{"formula": "AuCd-type MoPt", "xc": "EAM (force field)", "volume [Å³ per atom]": 16.0}
{"formula": "CdZnSeTe", "sg": "P3m1", "case": "(11-20) surface, 4.3 Å film", "xc": "revPBE", "remark": "doubtful: it includes the strain energy of another functional's geometry", "surface energy [J/m²]": 0.08}
{"formula": "GaAlN2", "sg": "P3m1, trigonal", "xc": "PBE", "remark": "doubtful: it includes the strain energy of another functional's geometry", "formation energy [eV per atom]": -0.84}
{"formula": "SnGe3", "sg": "P3m1", "case": "neutral Sn vacancy (site 2 of 2), 32-atom cell", "xc": "LDA", "remark": "doubtful", "density of states within about 0.4 eV of the Fermi level [states/eV per atom]": 0.235}
{"formula": "rutile titanium(IV) oxide", "sg": "P4_2/mnm, tetragonal", "xc": "SevenNet-l3i5 (machine-learned potential)", "volume [Å³ per atom]": 10.7, "expt.": "volume 10.41 Å³/atom (diffraction)"}
{"formula": "Ru4GeSi3", "sg": "R3", "case": "Mn substituting for Ru (next to 1 Ge, 6 Ru and 6 Si), 25% Mn", "xc": "PBEsol", "net spin moment of the cell [μB]": 1, "largest spin moment on one atom [μB]": 1.105}
{"formula": "Ni2In3", "sg": "P-3m1, trigonal", "case": "(10-10) surface, 11.3 Å film", "xc": "PBE", "work function [eV]": 4.39}
{"formula": "SnPtS4", "sg": "P-3m1, trigonal", "case": "I_S defect (next to 3 Pt), 1 in 16", "xc": "LDA", "theoretical widest gap near the Fermi level [eV]": 0.710, "theoretical gap between filled and empty levels [eV]": 0.000}
{"formula": "TiSnS4", "sg": "C2/m, monoclinic", "case": "ultrathin sheet, 2 layers", "xc": "PBE+D3(BJ)", "mean distance to the nearest neighbour [Å]": 2.464, "height between the outermost atoms [Å]": 8.626, "mean spacing of the layers [Å]": 5.689}
{"formula": "L12 LaPd3", "case": "(111) surface, 4.8 Å film", "xc": "PBEsol", "work function [eV]": 3.38}
{"formula": "HfZrSi2O8", "sg": "I-4m2", "case": "neutral O vacancy (site 1 of 2), 36-atom cell", "xc": "PBEsol", "theoretical widest gap near the Fermi level [eV]": 2.703, "theoretical gap between filled and empty levels [eV]": 2.703}
{"formula": "WSiC2", "sg": "P6_3mc, hexagonal", "case": "Si_i (q = 0) defect, 32-atom cell", "xc": "PBEsol", "density of states within about 0.4 eV of the Fermi level [states/eV per atom]": 0.354}
{"formula": "SrFe2P4O14", "sg": "P-1, triclinic", "xc": "r²SCAN", "remark": "not the ground state", "largest spin moment on one atom [μB]": 3.989}
{"formula": "Mg2Sb2SeS5", "case": "ultrathin sheet", "xc": "PBE+D3", "remark": "doubtful", "electron affinity [eV]": 4.96}
{"formula": "GaAl3P3As", "sg": "R3m, rhombohedral", "case": "(11-20) surface, 7.8 Å film", "xc": "LDA", "mean distance to the nearest neighbour [Å]": 2.333, "distance between the film's outermost nuclei [Å]": 6.565, "shortest distance between two atoms [Å]": 2.298}
{"formula": "alpha-LiH2N", "case": "V_H (q = 0) defect (site 1 of 2), 64-atom cell", "xc": "HSE03", "theoretical gap between filled and empty levels [eV]": 2.463, "net spin moment of the cell [μB]": 1, "largest spin moment on one atom [μB]": 0.588}